First-principles data

Calculations on BeCu₂SiTe₄ in I4̄ with r²SCAN50+SOC yield an atomic volume of 24.9 Å³/atom.

Calculations on YAsTe in P4/nmm (at 4.5 GPa) with vdW-DF2 yield a DOS within ~0.2 eV of EF of 0.359 states/eV per atom.

Calculations on ScAlPAs in R3m (+1% biaxial strain in the (11-20) plane, other dimensions held) with GGA-PBEsol (remark: without LO-TO splitting) yield an ω_max(Γ) of 404 1/cm.

Calculations on Ti₂PtN (titanium platinum nitride) in R3̄m (on the lattice of Ti2RhN) with r²SCAN+SOC yield a DOS within ~0.2 eV of EF of 0.528 states/eV per atom and an average band velocity magnitude at EF of 3.636 10⁵ m/s.

With PBE0, we obtain for hexagonal ZnSe a calculated Eg^dir of 3.098 eV. In the lab, it shows a band gap of 2.8 eV (wurtzite, 300 K, direct).

Calculations on Cd₃SSeTe in Imm2 with Stillinger-Weber (force field) yield a G_VRH of 27.72 GPa, a Young's modulus E in the Hill approximation of 70.26 GPa, a Poisson's ratio νH in the Hill approximation of 0.267, a polycrystalline longitudinal sound velocity of 3.961 km s⁻¹, a transverse acoustic velocity vT in polycrystalline form of 2.232 km s⁻¹ and a Debye temperature from elastic constants of 241.6 K.

With r²SCAN, we obtain for intermetallic Ag₂CuAl in Pmmm an E_form of 0.02 eV/atom.

Calculations on ZnAlGaSe₃Te in P1 with DFT-LDA yield a conduction-band effective mass of 0.15 m₀.

Calculations on SrCuCl₄ (strontium copper chloride) in I4/mcm with SevenNet-l3i5 (machine-learned potential) (remark: not the ground state; without LO-TO splitting) yield an ω_max(Γ) of 268 1/cm.

With r²SCAN, we obtain for intermetallic Ru₂RhAl₃ in Cmmm an a of 4.215 Å, a unit-cell parameter b of 12.65 Å, a c-axis lattice parameter of 2.976 Å, a mass density of 8.078 g/cc and an avg. NN distance rNN of 2.571 Å.

With HSE, we obtain for chalcopyrite CdSnAs₂ a calculated VBM–CBM gap of 0.23 eV. Measurements on it find a band gap of 0.26 eV.

With HSE, we obtain for intermetallic MnPtCu₂ in I4/mmm a DOS within ~0.2 eV of EF of 0.269 states/eV per atom, a near-EF spin polarization of -24.64 %, a G_VRH of 56.31 GPa, a Young's modulus E in the Hill approximation of 149.0 GPa, an elastic stiffness constant C11 of 187.8 GPa and an elastic stiffness constant C12 of 120.2 GPa.

With HSE, we obtain for intermetallic NbRuRhAl in I4̄m2 (on the lattice of NbRuNiAl) a DOS within ~0.2 eV of EF of 0.236 states/eV per atom and an average band velocity magnitude at EF of 7.874 10⁵ m/s.

With r²SCAN0, we obtain for LaHBrI in R3m (at 2 GPa) a calculated VBM–CBM gap of 5.33 eV.

Calculations on MnFePt2 in I-4m2 with PET-OMat-S (machine-learned potential) yield an E_form of -0.23 eV/atom.

Calculations on Mg3Pt6CoNi2 in C2/m with MACE-MPA-0 (machine-learned potential) yield an atomic volume of 14.5 Å³/atom.

With DFT-LDA, we obtain for RbLiCdSe₂ (rubidium lithium cadmium selenide) in I4̄m2 a calculated VBM–CBM gap of 1.40 eV.

Calculations on Zr3S3Se2Te in P3m1 with DFT-LDA yield an elastic stiffness constant C33 of 49.26 GPa, an elastic stiffness constant C44 of 13.89 GPa and a Poisson's ratio νH in the Hill approximation of 0.226.

Calculations on γ-MgH2 in Pbcn (started as Pca21) with r²SCAN yield an E_form of -0.27 eV/atom. In the lab, MgH2 (P42/mnm) shows a formation enthalpy of -74 kJ/mol (298 K).

Calculations on Ba₂Sr₂Cd₄Si₃Ge in I4mm (on the lattice of Ba2Sr2Mg4Si3Ge) with PET-OMAD-S (machine-learned potential) (remark: without LO-TO splitting) yield an ω_max(Γ) of 230 1/cm.

Calculations on BiPSe₂I₂ in Pm with PBEsol+D3 yield a calculated Eg^dir of 1.101 eV.

Calculations on intermetallic LuAgZn₂ in Fm3̄m with PET-OMat-S (machine-learned potential) yield a G_VRH of 16.31 GPa, a Young's modulus E in the Hill approximation of 45.73 GPa, a Poisson's ratio νH in the Hill approximation of 0.402, a polycrystalline longitudinal sound velocity of 3.219 km s⁻¹, a transverse acoustic velocity vT in polycrystalline form of 1.305 km s⁻¹ and a Debye temperature from elastic constants of 168.1 K.

With GGA-PBEsol, we obtain for Rb₂CrBr₄ (rubidium chromium bromide) in I4/mmm a wavenumber of the lowest-lying optical phonon at the Brillouin zone centre (negative if imaginary) of 46.35 1/cm.

Calculations on Sr₂GaPO₆ in Fm3̄m with r²SCAN yield an atomic volume of 10.4 Å³/atom.